Calculated properties

r²SCAN run on CoCu₂Zr (I4/mmm, tetragonal) (remark: metallic, and in good metals electrons carry most of the heat) finished: bulk over shear modulus = 3.23, longitudinal sound speed = 5.16 km/s, transverse sound speed = 2.42 km/s, mean sound speed = 2.72 km/s, Debye temperature = 341 K, minimum lattice thermal conductivity = 0.98 W/(m K)
r²SCAN+U run on K2UBr5 (Pnma) finished: elastic constant (C11) = 26.4 GPa, elastic constant (C12) = 12.4 GPa, elastic constant (C13) = 8.7 GPa, elastic constant (C22) = 39.3 GPa, elastic constant (C23) = 14.5 GPa, elastic constant (C33) = 28.5 GPa
r²SCAN run on Co2MnSn (Fm-3m) finished: calculated band gap = 0.00 eV
r²SCAN run on MgRu₂Zn (P4mm, tetragonal) finished: unscreened plasma energy of free electrons = 2.56 eV, least unscreened plasma energy over polarisations = 1.63 eV, lowest plasmon = 11.43 eV, sunlight absorbed by an opaque piece = 39 %, daylight through a 10 nm film = 10 %, width of hyperbolic range = 0.00 eV
r²SCAN run on TiZn₇ (R3̄m, rhombohedral) finished: nearest neighbours (Zn–Zn) = 2.49 Å, nearest neighbours (Ti–Zn) = 2.69 Å
r²SCAN run on Am₃NbO₆ (P2₁/c, monoclinic) finished: electrons per atom (filled shells, O 2p) = 4.8, band centre from the valence band top (filled shells, O 2p) = -5.03 eV
r²SCAN run on Al₈MgY₃ (P3m1, trigonal) finished: colour CIELAB (L*) = 83, colour CIELAB (a*) = -2, colour CIELAB (b*) = 0.00, colour CIELAB (C*) = 2
HSE run on lanthanum zinc titanate (La₂ZnTiO₆) (R3̄, rhombohedral) finished: calculated band gap = 4.85 eV; vs experiment: La2ZnTiO6 (P21/c): band gap = 3.9 eV (powder, diffuse reflectance)
r²SCAN run on CuLa₃N₃ (P4/mmm, tetragonal) finished: shear modulus = 63.3 GPa, Young's modulus = 162 GPa, Poisson ratio = 0.28, density = 6.99 g/cm³, hydrostatic bulk modulus = 121 GPa, universal anisotropy index = 0.33
r²SCAN run on HfTi4S8 (R-3m) finished: elastic constant (C11) = 160 GPa, elastic constant (C12) = 29.5 GPa, elastic constant (C13) = 43.8 GPa, elastic constant (C33) = 124 GPa, elastic constant (C44) = 54.8 GPa, elastic constant (C14) = -14.8 GPa
r²SCAN run on AgMg₃Zn (Cmcm, orthorhombic) finished: bulk modulus = 55 GPa
r²SCAN+rVV10 run on Ba₂Se₃ (Cmc2₁, orthorhombic) finished: electron mass (along b) = 0.15 m_e, electron mass (along c) = 3.8 m_e